{"compound": "YAgIn2", "space_group": "I4/mmm, no. 139", "method": "DFT (r2SCAN)", "lowest intraband plasma frequency over all polarization directions [eV]": 3.56, "maximum plasma frequency over all directions [eV]": 5.20, "plasma frequency ωp along a [eV]": 5.20, "plasma frequency for light polarized along b [eV]": 5.20, "plasma frequency ωp along c [eV]": 3.56, "root-mean-square band velocity at EF [10⁵ m/s]": 8.21}
{"compound": "Ca3LaTe4", "space_group": "Pm-3m", "method": "DFT (r2SCAN)", "atomic volume [Å3/atom]": 32.9}
{"compound": "ordered ZnSe0.2S0.8", "space_group": "I-4, no. 82", "method": "an independent-particle absorption spectrum (r²SCAN, shifted to HSE06's gap)", "theoretical energy of the absorption threshold above the fundamental gap [eV]": 0.03, "optical birefringence at 589 nm": 0.001, "refractive index at a wavelength of 589 nm": 2.42}
{"compound": "D019 Ti3Ga", "experiment": "volume = 16.54 Å³/atom (diffraction)", "method": "DFT-PBEsol", "atomic volume [Å3/atom]": 15.7}
{"compound": "NaMnAsO4", "space_group": "Pnma, no. 62", "method": "r²SCAN+U", "compression modulus [GPa]": 84}
{"compound": "TiV2C2", "space_group": "Immm, no. 71", "system": "element: C", "method": "r²SCAN, harmonic", "r2SCAN-calculated lowest optical vibrational frequency at Γ (minus sign for imaginary modes) [cm^-1]": 223, "max. phonon frequency at q = 0 (r2SCAN, without NAC) [cm^-1]": 694, "lowest wavenumber of the cell-doubling phonons calculated with r2SCAN (negative if imaginary) [cm^-1]": 91, "softest unstable phonon frequency calculated with the r2SCAN functional (negative, or 0 if there is none) [cm^-1]": 0, "maximum phonon wavenumber at the r2SCAN level [cm^-1]": 719, "r²SCAN mean phonon frequency [cm^-1]": 429}
{"compound": "BaSr2MgSi2O8", "space_group": "P-3m1", "method": "ensemble Monte Carlo (on r²SCAN's valleys corrected by HSE06)", "average electron velocity over the first 50 nm at 300 kV/cm [10⁷ cm/s]": 1.006, "v_drift (electrons, F = 300 kV/cm) [10⁷ cm/s]": 1.03}
{"compound": "β-Li3TaO4", "method": "DFT (r2SCAN)", "G [GPa]": 65, "E [GPa]": 161}
{"compound": "monoclinic SrBiO3", "method": "G₀W₀@r²SCAN (with r²SCAN's spin-orbit coupling added)", "theoretical lowest direct energy gap at the G0W0 level including spin–orbit interaction [eV]": 2.03, "theoretical ΔEg (direct minus fundamental, SOC-corrected G0W0) [eV]": 0.83}
{"compound": "ordered MgSe0.5S0.5", "space_group": "P-4m2, no. 115", "method": "G0W0 with spin-orbit coupling", "theoretical bandgap energy [eV]": 4.81}
{"compound": "Cs2RuO4", "space_group": "Pnma", "method": "DFT (r2SCAN)", "compression modulus [GPa]": 23}
{"compound": "LiMg2InTe4", "space_group": "I-42m, no. 121", "method": "HSE06+D3", "atomic volume [Å3/atom]": 31.6}
{"compound": "PrRuO3", "space_group": "Pnma, no. 62", "method": "r²SCAN, at 300 K with vibrations", "phonon-corrected volume V at 300 K from the r2SCAN meta-GGA [Å3/atom]": 12.52}
{"compound": "Cu2ZnSnS4", "space_group": "I-4, no. 82", "system": "temperature: 300, bands: hse06, carriers: electrons, doping: 19", "method": "AMSET without the carriers' screening of phonons (r²SCAN's bands fitted to HSE06's, with spin-orbit coupling)", "AMSET-predicted Seebeck coefficient α at 300 K for 10¹⁹ cm⁻³ electron doping [μV/K]": -115, "peak n-type thermoelectric power factor S²σ at 300 K from AMSET [μW/(cm K²)]": 5.5, "peak n-type thermoelectric power factor S²σ at 300 K along the most favorable axis, from AMSET [μW/(cm K²)]": 5.6, "n-type power factor anisotropy at 300 K (AMSET, best-axis peak over worst-axis value at the same doping)": 1.1, "peak dimensionless figure of merit for electron carriers at 300 K with an assumed phonon thermal conductivity κph": 0.15}
{"compound": "La5In2", "space_group": "Ibam, no. 72", "method": "r²SCAN+rVV10", "formation energy from the elements [eV/atom]": -0.40}
{"compound": "Sc2N", "space_group": "R-3m, no. 166", "method": "DFT (r2SCAN)", "line resistivity at 8 nm linewidth and 300 K (square cross-section, r2SCAN with any spin-orbit coupling correction) [μΩ-cm]": 34.0, "Drude momentum relaxation time of electrons at 300 K in r2SCAN, with any spin-orbit coupling correction included [fs]": 12.2, "phonon-limited resistivity at 77 K from the Ziman formula (r2SCAN, including any spin-orbit correction) [μΩ-cm]": 2.03, "plasma frequency ωp (r²SCAN, with any spin-orbit correction) [eV]": 3.54, "phonon-limited TCR at 300 K (r2SCAN, including any SOC correction) [% per K]": 0.439, "r2SCAN electrical resistivity anisotropy ratio (max/min, including any SOC correction)": 3.95}
{"compound": "Sc4Bi3Se", "space_group": "R-3m, no. 166", "method": "DFT (r2SCAN)", "hyperbolic bandwidth [eV]": 0.08, "chroma C*": 2, "CIE 1976 lightness (L*)": 72, "a*": 0.00, "b* value": -2, "minimum ħω_p over polarizations [eV]": 1.60}
{"compound": "Ti2Ge", "space_group": "P-62m, no. 189", "method": "r²SCAN+rVV10", "ρλ product [10⁻¹⁶ Ω m²]": 21.0, "ρ0λ along the optimal transport axis [10⁻¹⁶ Ω m²]": 9.2, "resistivity times electron mean free path along the axis where the product is largest [10⁻¹⁶ Ω m²]": 58.5, "current spin polarization P (majority minus minority) [%]": 0.00}
{"compound": "Fe7Co", "space_group": "Im-3m", "method": "r²SCAN+rVV10", "maximum on-site magnetic moment [μ_B]": 2.81, "spontaneous magnetization [T]": 2.57, "magnitude of the spin polarisation P at the Fermi energy [%]": 65, "min(E_non-FM) − EFM [meV per magnetic atom]": 180}
{"compound": "Ni7InAs2", "space_group": "I4/mmm", "system": "(116) surface, no spin", "method": "r²SCAN+rVV10", "workfunction [eV]": 4.82}
{"compound": "LuAsO4", "space_group": "I41/amd, no. 141", "method": "an optimally tuned hybrid (PBE-based)", "optimally tuned short-range exact-exchange fraction [%]": 30.3, "Wannier spread Ω of the orbital used for tuning [Å²]": 0.95}
{"compound": "Bi2Mg4O9", "space_group": "P-3c1", "system": "(10-13) surface", "method": "DFT (r2SCAN)", "surface energy [J/m²]": 1.40}
{"compound": "Sr3GeBr2", "space_group": "C2/m", "system": "temperature: 600, bands: hse06, carriers: holes, doping: 19", "method": "AMSET without the carriers' screening of phonons (r²SCAN's bands fitted to HSE06's, with spin-orbit coupling)", "hole mobility at 600 K (AMSET) [cm² V⁻¹ s⁻¹]": 2, "AMSET hole mobility along the second-best axis at 600 K [cm² V⁻¹ s⁻¹]": 3, "relative contribution of polar optical phonons to hole scattering in the pure crystal at 600 K [%]": 99, "polar optical phonon scattering rate of holes in the pure crystal at 600 K [per ps]": 520.3, "μp from AMSET at 600 K and 10¹⁹ holes/cm³ [cm² V⁻¹ s⁻¹]": 2, "p-type conductivity at p = 10¹⁹ cm⁻³ and 600 K (AMSET) [S/cm]": 4}
{"compound": "Fe9ZnGe2", "space_group": "P4/mmm, no. 123", "method": "DFT (r2SCAN)", "formation energy from the elements [eV/atom]": -0.05}